| Compound | Symmetry | Case | Method | Volume [Å3/atom] | expt. |
|---|---|---|---|---|---|
| Zr4CN3 | Cmmm, no. 65 | - | PBEsol | 12.1 | - |
| rock-salt SnP | Fm-3m | -3% uniaxial strain along [001] | PBEsol | 20.5 | - |
| PbSi3C4 | P3m1, no. 156 | +1.5% uniaxial strain along [11-20] | GFN1-xTB (tight binding) | 12.7 | - |
| yttrium hafnate (Y2Hf2O7) | C2/m, no. 12 | - | PET-OMAD-S (machine-learned potential) | 15.9 | - |
| willemite-II silicon nitride | I-43d, no. 220 | +1.2% uniaxial strain along [111] | GFN1-xTB (tight binding) | 10.5 | unstrained Si3N4 (P63/m): volume = 10.40 Å³/atom (295 K, diffraction) |
| InGaTe2 | P-6m2, no. 187 | - | PBE+D3(BJ) | 32.3 | - |
| Ga3AlO6 | Cm, no. 8 | - | PET-OMAD-S (machine-learned potential) | 10.2 | - |
| sinoite (disilicon dinitride oxide) | - | at 5 GPa | PBE+D3 | 11.4 | Si2N2O (Cmc21) at ambient pressure: volume = 11.81 Å³/atom (diffraction) |